Calculated properties

We ran r2SCAN+rVV10 on rhombohedral graphite (C) and found that its length of lattice vector a is 2.457 Å and its cell parameter along the c axis is 10.03 Å. In the lab, it shows a = 2.456 Å (3R graphite, X-ray powder diffraction). When Ge2SbGaTe5 (space group P3m1) is calculated with rVV10, the length of lattice vector a is 4.272 Å, the cell parameter along the c axis is 17.07 Å, the volumetric mass density is 6.001 g/cm3, the mean nearest-neighbour (NN) spacing is 2.965 Å and the mean bond length at the Ge site for 6-fold coordination is 3.027 Å. We ran DFT-LDA on Sn2CGe (space group R3m) and found that its E_f is 0.7 eV atom⁻¹. When Hf (space group Cmcm) (at a (10-10) biaxial strain of +0.75%) is calculated with GGA-PBEsol, the mean density of states in a window of roughly ±0.4 eV centred on E_F is 0.903 states/eV per atom. We ran DFT-LDA on a sheet of W3MoS8 (space group Cm) (1-layer slab) and found that its effective mass of electrons is 0.40 m_e. We ran r2SCAN+SOC on Mg substituting for In in Ti2InC (space group P63/mmc) (1 in 8) and found that its mean density of states in a window of roughly ±0.4 eV centred on E_F is 0.384 states/eV per atom. When a neutral P_Nb center (next to 6 P) in NbPBr (space group P-6m2) (biaxially strained by -0.75% in the (0001) plane, supercell of 24 atoms, pure-element chemical potentials) is calculated with PBE+D3(BJ), the ΔE_f is 2.0 eV. We ran r²SCAN on MgCdO2 (space group P3m1) (remark: doubtful: it includes the strain energy of another functional's geometry) and found that its ΔE_mix vs. P63mc CdO and P63mc MgO is 52.34 meV/atom. We ran GGA-PBE on the (11-20) surface of PbSiGe2 (space group R3m) (4.2 Å film) and found that its mean nearest-neighbour (NN) spacing is 2.498 Å, its geometric slab thickness excluding atomic radii is 3.113 Å and its shortest nearest-neighbor distance is 2.399 Å. When a (100)-oriented tetragonal HfO2 surface (14.2 Å thick film) is calculated with HSE06@PBE, the ionization potential is 6.9 eV. When In8AlGaAs10 (space group Pm) is calculated with r2SCAN+rVV10 (remark: doubtful: it includes the strain energy of another functional's geometry), the E_f is -0.4 eV atom⁻¹. When a neutral H interstitial in rock-salt ScP (space group Fm-3m) (32-atom cell) is calculated with r²SCAN, the mean density of states in a window of roughly ±0.4 eV centred on E_F is 0.124 states/eV per atom. We ran GGA-PBE on a (11-20)-oriented hcp Al surface (11.4 Å thick film) (remark: doubtful: it includes the strain energy of another functional's geometry) and found that its surface energy σ is 1.0 J/m². When Al (fcc, Fm-3m) is measured, the mean surface energy is 1.169 J/m² (polycrystal, ultrasonic measurement). We ran GGA-PBEsol on a (11-20)-oriented LaYO3 surface (space group P-3m1) (5.7 Å thick film) and found that its ionization potential is 3.9 eV. We ran GGA-PBE on MnGa2O4 (space group Fd-3m) and found that its length of lattice vector a is 8.546 Å. Experimentally, it has a = 8.461 Å (spinel, slightly oxidised sample, light yellow-brown). When the (100) surface of Si3C2Ge (space group I-4m2) (8.2 Å film) is calculated with r²SCAN, the mean density of states in a window of roughly ±0.2 eV centred on E_F is 0.178 states/eV per atom. We ran PBE+D3(BJ) on a neutral V_Se center (site 1 of 2) in W2SeTe3 (space group Pm) (24-atom supercell, elemental reference states) and found that its ΔE_f is 3.6 eV. We ran MEAM (force field) on a (001)-oriented CoCu2 surface (space group I4/mmm) (16.8 Å thick film) and found that its surface energy σ is 1.4 J/m². We ran r²SCAN on a Se_S center in Zr2CS MAX phase (1 of 8 replaced) and found that its mean density of states in a window of roughly ±0.4 eV centred on E_F is 0.222 states/eV per atom. We ran GGA-PBE on the (100) surface of TiSiO4 (space group C2/m) (4.4 Å film) (remark: doubtful: it includes the strain energy of another functional's geometry) and found that its surface energy σ is 1.0 J/m². When NaV3O8 (space group P21/m) is calculated with GGA-PBEsol, the length of lattice vector a is 7.337 Å, the lattice parameter b is 3.564 Å, the cell parameter along the c axis is 12.07 Å and the conventional unit-cell parameter β is 107.6 °. As measured, it has b = 3.61, c = 7.345 Å (powder X-ray diffraction, on the paper's own axes). We ran PBE+D3(BJ) on a sheet of InGaSeTe (space group R3m) (1-layer slab) and found that its calculated energy band gap is 1.7 eV. We ran GGA-PBEsol on TaNb2N3 (space group Cm) and found that its calculated energy band gap is 0.0 eV. We ran WC+SOC on a Ga_Si center in C54 TiSi2 (space group Fddd) (doped with 25% gallium) and found that its mean density of states in a window of roughly ±0.4 eV centred on E_F is 0.519 states/eV per atom.